| formula | space group | system | theory | result | experimental value |
|---|---|---|---|---|---|
| trigonal Ga2In2S3Se | P3m1, trigonal | - | PBE+D3(BJ) | length of lattice vector a 3.765 Å; lattice constant c 16.00 Å; density 4.602 g/cc; mean nearest-neighbour distance 2.475 Å; shortest center-to-vertex distance in the Ga coordination polyhedron 2.393 Å; longest Ga–X distance (X = first-shell neighbor) 2.455 Å | - |
| wurtzite CdSe | - | - | PBE+SOC | V/N 30 Å³ per atom | volume = 28.05 Å³/atom (diffraction) |
| trigonal As2Li3Na3 | P3m1, trigonal | - | GW (G₀W₀@PBEsol) | calculated energy gap 1.2 eV | - |
| orthorhombic AgCl2Li | Pmn21, orthorhombic | - | PET-MAD-S 1.6+D3(BJ) (machine-learned potential) | V/N 23 Å³ per atom | - |
| hexagonal CaHgP | P-62m, hexagonal | - | PBE | density of states within about 0.2 eV of the Fermi energy 0.394 states/eV per atom | - |
| monoclinic Ge7Ni6Pd2Si | Pm, monoclinic | (001) plane strained biaxially by +1%, remaining dimensions unchanged | rSCAN | density of states within about 0.4 eV of the Fermi energy 0.298 states/eV per atom | - |
| orthorhombic Al2Fe | Pmmm, orthorhombic | - | LDA (VWN) | magnetization M 0.0 μ_B/atom | - |
| ilmenite-type ZnSiO3 | R-3 | - | HSE06+D4 | calculated energy gap 5.5 eV | - |